Simulation summary

## rock-salt SnSe
PBEsol results
bulk modulus: 56 GPa
experimental value: SnSe (alpha-SnSe, GeS type, orthorhombic Pnma): bulk modulus 31.1 GPa (synchrotron powder XRD in DAC)

## Sc$_{2}$Ti$_{2}$O$_{7}$ (space group Fd$\bar{3}$m, cubic)
r²SCAN results
volume: 11 Å³ per atom